First-principles data

optPBE-vdW run on HfFe5 [F-43m], P = 2.5 GPa finished: volume = 12.9 Å3/atom
WC run on BaAu2O4 [I4_1/a], +1.2% strain applied along the [001] axis finished: volume = 15.1 Å3/atom; vs observed: unstrained BaAu2O4 (I41/a): volume 15.14 Å³/atom (diffraction)
PET-OMat-S+D3(BJ) (machine-learned potential) run on Al3P2As [P-4m2], P = 3 GPa finished: volume = 20.4 Å3/atom
PET-MAD-S 1.6 (machine-learned potential) run on Li5H4F [R-3m] finished: volume = 8.0 Å3/atom
MACE-MPA-0 (machine-learned potential) run on Zr3Mn3Co3Si2Ge [Imm2] finished: volume = 13.8 Å3/atom
PET-OMat-S (machine-learned potential) run on Mg5ScPd3Zn3 [Imm2] finished: volume = 17.2 Å3/atom
SevenNet-l3i5 (machine-learned potential) run on VFe4AlSi2 [R-3m], (10-10)-plane biaxial strain: -1.5% finished: volume = 11.0 Å3/atom
BEEF-vdW run on InGeSb [P2_13] finished: volume = 29.0 Å3/atom
r²SCAN run on AlB2P2Sb [P3m1] finished: volume = 16.8 Å3/atom
r²SCAN run on CdCuSb2 [Amm2] finished: volume = 25.2 Å3/atom
r2SCAN+D3(BJ) run on BiAs3S6 [P2_1/m] finished: volume = 22.6 Å3/atom
r2SCAN+D3(BJ) run on Sr2Ag3In [Cm] finished: volume = 25.9 Å3/atom